First-principles data

At the DFT (PBE) level, Ru11V4Ge5 (space group R-3m, No. 166) shows a volume of 13.8 Å³ per atom. At the r2SCAN+D3(BJ) level, 1T-TiSe2 (space group P-3m1) (+2% biaxial strain in the (0001) plane) (remark: without LO-TO splitting) shows a highest zone-center phonon frequency of 297 cm⁻¹. At the DFT (PBEsol) level, ordered NiGe0.5Si0.5 (space group Pmc21, No. 26) (+2.4% (001) biaxial strain) shows a lattice constant a of 3.507 Å, a lattice constant b of 5.761 Å, a lattice constant c of 5.074 Å, a density of 7.066 g/cm³, a mean distance to the nearest neighbour of 2.303 Å and a shortest distance from Ge to its first shell of neighbours of 2.326 Å. At the SevenNet-0 (machine-learned potential) level, VHfO4 (space group Pmc21, No. 26) shows a shear modulus (Hill average) of 17.65 GPa, a Young's modulus (Hill average) of 48.28 GPa, a Poisson's ratio (Hill average) of 0.367, a longitudinal speed of sound in a polycrystal of 4.419 km/s, a transverse speed of sound in a polycrystal of 2.023 km/s and an elastic Debye temperature of 255.2 K. At the DFT (r2SCAN) level, an ultrathin sheet of SnO shows a lowest optical phonon at the zone centre (negative if imaginary) of 98.47 cm⁻¹. At the HSE06@PBE level, In6P5As (space group Pmm2, No. 25) shows a calculated band gap of 0.84 eV. At the DFT (PBEsol) level, NiCuAl4 (space group Cmmm) shows a volume of 15.4 Å³ per atom. According to PET-OMAD-S (machine-learned potential), Bi3Sb (space group Pm, No. 6) has a lowest optical phonon at the zone centre (negative if imaginary) of 30.40 cm⁻¹. At the DFT (PBE) level, NbSbO5 (space group Cc, No. 9) shows a shortest distance from Sb to its first shell of neighbours of 1.944 Å and a longest distance from Sb to its first shell of neighbours of 2.079 Å. According to DFT (PBE), ordered HfSn0.5Si0.5O4 (space group Cmm2, No. 35) has a bulk modulus of 211 GPa. According to PBE0@PBE, CdCaSi2O6 (space group C2/c, No. 15) has a calculated smallest direct gap of 6.551 eV. At the PW91 level, NbZrCN (space group P4mm, No. 99) (uniaxially strained by -3% along [001]) shows a density of states within about 0.4 eV of the Fermi level of 0.377 states/eV per atom. According to LAK, Sn2Ge3Si7 (space group Cm) (remark: doubtful: it includes the strain energy of another functional's geometry) has a formation energy of 0.17 eV per atom. At the DFT (r2SCAN) level, Al3Ga3P5As (space group Pmm2, No. 25) shows a calculated band gap of 1.73 eV. At the DFT (PBE) level, V2CdO6 (space group Fm-3m, No. 225) (external pressure of 20 GPa) shows a volume of 10.7 Å³ per atom. Experimentally, V2CdO6 (C2/m) at ambient pressure has a volume of 12.01 Å³/atom (diffraction). According to revPBE, an ultrathin sheet of WTe2 (+1.5% equibiaxial in-plane strain) (remark: doubtful) has a work function of 4.46 eV. According to rev-vdW-DF2, NiSiF6 (space group P4/mmm, No. 123) has a lattice constant a of 3.652 Å, a lattice constant c of 8.812 Å, a density of 2.837 g/cm³ and a mean distance to the nearest neighbour of 1.740 Å. According to DFT (PBEsol), Ag2LiH6 (space group P321, No. 150) has a density of 4.762 g/cm³, a mean distance to the nearest neighbour of 1.823 Å, a lattice constant a of 4.628 Å, a lattice constant c of 4.300 Å and a mean distance from the H site to its first shell of neighbours of 1.806 Å. According to DFT (PBEsol), orthorhombic CaBr2 (uniaxially strained by +1% along [010]) has a longest distance from Ca to its first shell of neighbours of 2.895 Å and a mean transverse strain of -0.409 %. According to GFN1-xTB (tight binding), spinel ZnGa2O4 (space group Fd-3m) has a volume of 11.7 Å³ per atom. At the DFT-LDA level, GeSi5N8 (space group I-4) (+2% biaxial strain in the (110) plane) shows a calculated smallest direct gap of 3.493 eV. At the SCAN level, Al3GaSb2As2 (space group Cmm2) (+3.6% biaxial strain in the (001) plane) shows a calculated band gap of 0.40 eV. According to LAK, ordered GeZr0.5Ti0.5O3 (space group Fm-3m, No. 225) has a formation energy of -2.22 eV per atom. At the DFT-LDA level, CdSnSeTe (space group Pm, No. 6) (same cell size and shape as SnGeSeTe) shows a density of states within about 0.2 eV of the Fermi level of 0.221 states/eV per atom. According to DFT (r2SCAN), Pb2LuAsO6 (space group P4/mmm, No. 123) (external pressure of 15 GPa) has a change in volume of -8.168 %. According to MACE-MPA-0 (machine-learned potential), TiHfAl4C5 (space group R3m, No. 160) has a lowest optical phonon at the zone centre (negative if imaginary) of 92.04 cm⁻¹. According to DFT (r2SCAN), V2MnK2O7 (space group P-421m, No. 113) has a net magnetic moment of 0.42 μB per atom. At the r2SCAN+rVV10 level, B2 AgMg (space group Pm-3m, No. 221) shows a volume of 17.7 Å³ per atom. In experiments on AgMg (Pm-3m), the volume is 18.00 Å³/atom (diffraction). At the DFT (PBE) level, Sr2HfTiO6 (space group Fm-3m) (remark: doubtful) shows a hole mass (harmonic mean over directions) of 1.216 m_e. At the DFT (r2SCAN) level, Ag (space group Fm-3m, No. 225) (uniaxially strained by +3% along [110]) shows a volume of 17.4 Å³ per atom. In the lab, unstrained Ag (Fm-3m) shows a volume of 17.05 Å³/atom (293 K, diffraction). According to DFT (PBEsol), MoNb3O8 (space group Cmmm, No. 65) (remark: doubtful) has a volume of 11.5 Å³ per atom. According to DFT (r2SCAN), ordered Sn0.2Ge0.4Si0.4 (space group Cm, No. 8) has a formation energy of 0.07 eV per atom.